DFT results

Q: What does GLLB-SC give for the magnesium lead tin selenide MgPbSnSe3 (P3m1)?
A: The theoretical band gap is 0.61 eV.

Task: estimate the HISS result for the (100) facet of Mg4AgCu intermetallic (I422) (16.2 Å thick layer).
Answer: theoretical band gap 0.00 eV

Q: What does HSE06 give for the (11-20) facet of indium aluminum antimonide InAl3Sb4 (R3m) (11.1 Å thick layer)?
A: The theoretical band gap is 1.10 eV.

Q: What does PBEsol give for a (100)-oriented AlCu2BS4 surface (I-4) (10.1 Å thick layer)?
A: The theoretical band gap is 0.63 eV.

Q: What does HSEsol give for a (010)-oriented slab of Al2Ga3NP4 (thickness t ≈ 8 Å (ordered-cell indices))?
A: The theoretical band gap is 2.19 eV.

Q: What does HSE06 give for the barium calcium zinc arsenide BaCaZnAs2 (Cmc2_1)?
A: The theoretical band gap is 1.13 eV.

Task: estimate the HSE06+D3(BJ) result for a sheet of NbMoSe4 (C2/m) (1 layer).
Answer: theoretical band gap 0.00 eV

Task: estimate the HSE06 result for the (110) facet of yttrium tin sulfide Y5SnS4 (I4/m) (12.5 Å thick layer).
Answer: theoretical band gap 0.00 eV

Q: What does HSE06 give for a (110)-oriented full-Heusler Fe2TiSi surface (6.0 Å thick layer) (remark: doubtful)?
A: The theoretical band gap is 0.00 eV.
In experiments on Fe2TiSi (full Heusler L2_1, Fm-3m), the band gap is 0.4 eV (film, 300 K, optical absorption).

Q: What does HSE06 give for a (010)-oriented Cu2Cs2SSe surface (Amm2) (10.7 Å thick layer)?
A: The theoretical band gap is 1.93 eV.

Q: What does HSE12s give for a (010)-oriented GaCuSTe surface (Cc) (12.0 Å thick layer)?
A: The theoretical band gap is 2.40 eV.

Q: What does HSEsol give for the (100) facet of sodium actinium lead sulfide NaAcPb2S4 (I4/mmm) (14.8 Å thick layer)?
A: The theoretical band gap is 1.58 eV.